{"formula": "orthorhombic BaAg2MnS4", "sg": "I222", "xc": "OFR2", "magnetic moment per atom [μB per atom]": 0.39}
{"formula": "tetragonal FePt4Zn", "sg": "P4/mmm", "case": "(001) in-plane biaxial strain of -4.5%", "xc": "SCAN+rVV10", "magnetic moment per atom [μB per atom]": 0.60}
{"formula": "cupric molybdate-III", "xc": "HSE06", "remark": "not the ground state", "magnetic moment per atom [μB per atom]": 0.17}
{"formula": "Fe3Ge", "sg": "Fm-3m", "xc": "PBEsol", "magnetic moment per atom [μB per atom]": 1.28, "lab value": "saturation moment per atom 1.323 μB (saturation magnetisation)"}
{"formula": "monoclinic Ni4AuIn", "sg": "C2/m", "case": "lattice parameters set to Pd4AuIn values", "xc": "vdW-DF-C09", "magnetic moment per atom [μB per atom]": 0.19}
{"formula": "monoclinic C4H14F2CoN2O6", "sg": "P21/c", "xc": "PBEsol+SOC", "magnetic moment per atom [μB per atom]": 0.10}
{"formula": "monoclinic ordered MnSi0.5Ge0.5", "sg": "P21", "xc": "r2SCAN", "magnetic moment per atom [μB per atom]": 1.07, "lab value": "MnSi0.5Ge0.5 (alloy, B20 cubic chiral, P213): saturation moment per atom 0.5 μB (high-field magnetization)"}
{"formula": "ReNCl", "sg": "P4/nmm", "xc": "PBEsol", "magnetic moment per atom [μB per atom]": 0.13}